TiVMo (#74); PBEsol; density of states within about 0.4 eV of the Fermi level 0.987 states/eV per atom
Mg2SeSO2 (#160), 1 + 1 superlattice; r²SCAN; density of states within about 0.4 eV of the Fermi level 0.197 states/eV per atom
face-centered cubic Ni; PBE; density of states within about 0.4 eV of the Fermi level 1.496 states/eV per atom; spin polarisation near the Fermi level -65.70 %; largest spin moment on one atom 0.655 μB; vs experiment: ordered moment 0.6 μB (for Ni, reduced to saturation at 0 K)
Sr2TaSnO6 (P4/mmm); r²SCAN; density of states within about 0.4 eV of the Fermi level 0.244 states/eV per atom
Co2NiPtSi4 (#25), 1 + 1 superlattice; PBE (remark: doubtful); density of states within about 0.4 eV of the Fermi level 0.454 states/eV per atom
Nb6IrAu (#200), 1 + 1 superlattice; PBE; density of states within about 0.4 eV of the Fermi level 0.910 states/eV per atom
Fe2NiB3 (Cmcm); LDA (remark: doubtful: the average over energy may be far from the value at the Fermi level itself, and can even change the other way); density of states within about 0.4 eV of the Fermi level 0.633 states/eV per atom; spin polarisation near the Fermi level -21.34 %
PdRuCo8 (#13), 2 + 2 superlattice; optB86b-vdW; density of states within about 0.4 eV of the Fermi level 1.389 states/eV per atom; spin polarisation near the Fermi level -29.35 %; largest spin moment on one atom 1.597 μB
TaTiB4 (#191), 1 + 1 superlattice; PBE; density of states within about 0.4 eV of the Fermi level 0.230 states/eV per atom
VSnSe2S2 (#156), 2 + 2 superlattice; LDA; density of states within about 0.4 eV of the Fermi level 0.526 states/eV per atom; spin polarisation near the Fermi level 51.97 %; largest spin moment on one atom 1.027 μB
Hf5Ti5Nb2 (#7), 2 + 2 superlattice; PBE; density of states within about 0.4 eV of the Fermi level 1.415 states/eV per atom
Ba2NbTiO6 (#123); PBEsol; density of states within about 0.4 eV of the Fermi level 0.200 states/eV per atom